RbTaSCl4 (space group C2), (010) biaxial strain, ε = -1% by r²SCAN50 → theoretical energy band gap 6.23 eV
Hf2Ti2N4SO (space group Amm2) by HISS+SOC → theoretical energy band gap 2.23 eV
ordered Ga0.75Al0.25As0.25Sb0.75 (space group Pmm2), (100) biaxial strain, ε = -2.4% by hybrid DFT (HSE06) → theoretical energy band gap 0.96 eV
MgScWO4 (space group Imma) by DFT (r2SCAN) → theoretical energy band gap 0.00 eV
MoAg2 (space group R-3m) by hybrid DFT (HSE06) → theoretical energy band gap 0.00 eV
CdHg2ZnTe4 (space group R3m) by DFT (r2SCAN) → theoretical energy band gap 0.17 eV
BaMgTl2Cl6 (space group R-3) by hybrid DFT (HSE06) → theoretical energy band gap 5.28 eV
CsLi2P (space group R-3m) by GW (G0W0 from HSE06) → theoretical energy band gap 1.92 eV
ordered Mg2Sn0.5Ge0.5 (space group P4/mmm) by DFT (LDA) → theoretical energy band gap 0.00 eV
CrFeCoPb (space group F-43m), constrained to the CrFeCoGe lattice by PBEsol+DMFT → theoretical energy band gap 0.00 eV
CsSrTlI6 (space group P312), constrained to the CsSrInI6 lattice by M05 → theoretical energy band gap 2.91 eV
YAgP (space group P-6m2) by DFT (PBEsol) → theoretical energy band gap 0.00 eV
CaMoO4 (space group Cmcm), constrained to the SrMoO4 lattice by DFT (r2SCAN) → theoretical energy band gap 4.34 eV; vs observed: unstrained CaMoO4 (tetragonal scheelite, I41/a): band gap 3.79 eV (powder, UV-vis diffuse reflectance)
CaCdPH (space group P63mc) by evGW0@PBEsol → theoretical energy band gap 2.33 eV
MgSc2GeO6 (space group P-3m1), (0001) biaxial strain, ε = -0.8% by M05-2X → theoretical energy band gap 4.18 eV
TaMoN2 (space group P321) by WC → theoretical energy band gap 0.00 eV
ordered K0.5Li0.5CuBr2 (space group I222) by evGW0@r²SCAN → theoretical energy band gap 3.99 eV
YPb2BiO6 (space group C2/m), constrained to the YPb2SbO6 lattice by hybrid DFT (HSE06) → theoretical energy band gap 2.81 eV
KLi2F3 (space group I4/mmm) by hybrid DFT (HSE06) → theoretical energy band gap 9.12 eV
cubic K2GeF6 by DFT (LDA) → theoretical energy band gap 6.49 eV
Ba2PtSe (space group P4/mmm) by GLLB-SC → theoretical energy band gap 3.13 eV
MgAg4Zn2Ga (space group P4/mmm) by DFT (PBEsol) → theoretical energy band gap 0.00 eV
Ga3PSb2 (space group I-4m2), at 1.5 GPa by M06-SX → theoretical energy band gap 1.02 eV
ordered Cs2PtSTe0.5Se0.5 (space group Cm), under 2 GPa by DD-PBE0 → theoretical energy band gap 2.25 eV
Hf2ZrPtS8 (space group C2/m) by hybrid DFT (HSE06) → theoretical energy band gap 1.30 eV
Cu2ZnSiSe2Te2 (space group Fmm2), +2% uniaxial strain along [001], other dimensions held by mTASK → theoretical energy band gap 0.92 eV
HfVSi2O7 (space group C2), under 1.5 GPa by HISS → theoretical energy band gap 4.41 eV
ZrMoN2 (space group Pmmn) by hybrid DFT (HSE06) → theoretical energy band gap 0.00 eV
LuCoH6 (space group R-3m), on the lattice of LaCoH6 by hybrid DFT (HSE06) → theoretical energy band gap 2.64 eV
BiIn2SbTe6 (space group Cm), +4.5% shear strain between [100] and [010] by DFT (LDA) → theoretical energy band gap 0.00 eV
SrSc2In3 (space group P4/mmm), on the lattice of CaSc2In3 by hybrid DFT (HSE06) → theoretical energy band gap 0.00 eV
BiSbTe5 (space group Cm) by SCAN0 (remark: doubtful) → theoretical energy band gap 1.07 eV